DFT results

orthorhombic tantalum copper germanide (TaCuGe) (Pnma); BEEF-vdW; DOS within ~0.4 eV of EF: 0.248 states/eV per atom
cubic Mn-Ru-Co-Ga compound MnRuCoGa (F-43m), (110) surface plane, 4.1 Å film; r2SCAN; magnetic moment per atom: 1.78 μB per atom
CsAlTe3 (P21/c), Ba substituting for Cs, 1 in 8; HSE06; theoretical maximum gap around the Fermi energy: 1.264 eV; theoretical E_gap (HOMO-LUMO): 1.264 eV; M_tot per cell: 1 μ_B; max. atomic spin moment ms: 0.276 μ_B
rhombohedral strontium bismuth iodide (Sr2BiI) (R-3m); r2SCAN; E_f: -1.54 eV atom⁻¹
CaCu4As2 (R-3m), Zn substituting for Cu (next to 4 As and 6 Cu), 1 in 16; r2SCAN; DOS within ~0.4 eV of EF: 0.181 states/eV per atom
Cu4Ge2Se5S (P1); SevenNet-0+D3(BJ) (machine-learned potential); polycrystalline transverse sound velocity: 1.633 km/s; elastic-constant Debye temperature TD: 200.5 K
monoclinic B3PAsSb (Cm), (010) surface plane, 8.5 Å film; r2SCAN; EA: 4.73 eV
tetragonal Hf-Rh-Zn compound Hf2RhZn (P4/mmm), (110) surface plane, 4.6 Å film; HSE06 (remark: doubtful); DOS within ~0.2 eV of EF: 1.009 states/eV per atom
orthorhombic SbAs (Imm2); rev-vdW-DF2; mean atomic volume: 26.0 Å3/atom [observed: SbAs (R-3m): volume 25.35 Å³/atom (diffraction)]
tetragonal ZrSnSe2S2 (P-4), neutral V_Sn (next to 4 Se), 24-atom cell, from the pure elements; LDA (remark: doubtful: it includes the strain energy of another functional's geometry); energy of formation: 2.04 eV
MoIr3 (P63/mmc), Nb substituting for Mo, 25% Nb; HSEsol; DOS within ~0.4 eV of EF: 0.428 states/eV per atom
half-Heusler NaCdAs, (110) surface plane, 4.6 Å film; LDA; ionization potential: 3.50 eV